DFT results

## Mg₇InSn₂ (#139)
r2SCAN meta-GGA results
intensity reflection coefficient at 450 nm: 69 %
intensity reflection coefficient at 550 nm: 64 %
intensity reflection coefficient at 633 nm: 60 %
intensity reflection coefficient at 650 nm: 60 %

## NiTi(PO₄)₂ (#146)
r2SCAN+U results
electron DOS mass m_de: 11 mₑ
conduction band effective density of states N_c at 300 K: 9.1e+20 per cm³
separation between the lowest conduction band and the next one of the same spin: 0.00 eV
hole density-of-states effective mass: 22 mₑ
effective density of states in the valence band at 300 K: 2.6e+21 per cm³
E(VB) − E(VB−1) in the spin channel of the valence-band maximum: 0.00 eV

## YRh₄GaSn₂ (#166)
r2SCAN meta-GGA results
V/N: 17.1 A^3/atom

## Sr₁₅Ca (#123)
r2SCAN meta-GGA results
net magnetic moment μ: 0.19 μB per atom

## Mg₃Ru₂PtSn₃ (#189), 119Sn Mössbauer spectrum
r2SCAN meta-GGA results
isomer shift (IS) at the Sn site relative to CaSnO₃ or SnO₂: 1.62 mm/s
quadrupole splitting (QS) at the Sn site: -0.82 mm/s
EFG V_zz (Sn): 9.66 ×10²¹ V/m²
EFG asymmetry parameter η at the Sn site: 0.41

## Sr₂CaUN₄ (#10)
r2SCAN meta-GGA results
[101̄] hole mass: 0.75 mₑ
effective mass of holes in the b direction: 1.4 mₑ
hole mass along an axis tilted 3° from [101]: 2.1 mₑ

## LiVCl₂F₄ (#139)
r2SCAN+rVV10 shifted to the HSE06 gap results
n_⊥c (λ = 589 nm): 1.94
c-axis refractive index at 589 nm: 3.45

## CsK₂FeCl₅ (#140)
HSE06 hybrid DFT results
max. abs. magnetic moment per Fe atom (within atomic spheres): 3.49 μB

## Mg₃HfZr₁₂ (#123)
r2SCAN meta-GGA results
imaginary part of the interband dielectric function at 0.5 eV: 87
imaginary part of the interband dielectric function at 0.75 eV: 76
imaginary part of the interband dielectric function at 1 eV: 55
imaginary part of the interband dielectric function at 1.25 eV: 42
imaginary part of the interband dielectric function at 1.5 eV: 30
imaginary part of the interband dielectric function at 2 eV: 21

## HgTe (#62)
r2SCAN+rVV10 results
Pugh's ratio B/G: 2.49
P-wave velocity V_P: 2.05 km/s
shear sound velocity: 1.05 km/s
average speed of sound: 1.17 km/s
T_Debye: 109 K
minimum lattice thermal conductivity: 0.22 W/(m·K)
experiment: HgTe (F-43m): longitudinal speed of sound 2.76 km/s (298 K), Debye temperature 141 K (from elastic constants, from ultrasonic elastic constants)

## Ti₂Fe₁₂P₇ (#174)
r2SCAN meta-GGA results
number of 3d electrons per titanium atom in filled states: 3.0
occupied Ti 3d band centre relative to E_F: -2.27 eV
number of 3d electrons per iron atom in filled states: 6.9
occupied Fe 3d band centre relative to E_F: -2.41 eV
number of 3p electrons per phosphorus atom in filled states: 3.8
occupied P 3p band centre relative to E_F: -5.53 eV

## C15H13Cl2N5Zn (C2/c)
HSE06 hybrid DFT results
calculated band gap: 3.53 eV

## SrAu₅Ga (#119)
r2SCAN meta-GGA results
imaginary part of the interband dielectric function at 3 eV: 8.3
imaginary part of the interband dielectric function at 5 eV: 5.4

## LaNi₅Al₇ (#44)
r2SCAN meta-GGA results
400–700 nm absorption cross section per volume of a sphere in water in the small-particle limit: 14 μm²/μm³
700–1350 nm absorption cross section per volume of a sphere in water in the small-particle limit: 5.3 μm²/μm³

## AgF₂ (#140)
r2SCAN meta-GGA results
pressure coefficient of the band gap dE_g/dP: -39.3 meV/GPa
calculated change in band gap per unit volumetric strain: 2.46 eV
calculated hydrostatic deformation potential of the lowest direct gap (dE/d ln V): 2.51 eV
B: 62.7 GPa

## La6Ga2Sn (Immm)
r2SCAN meta-GGA results
magnetization: 0.025 T
spin polarisation at the Fermi level: 17 %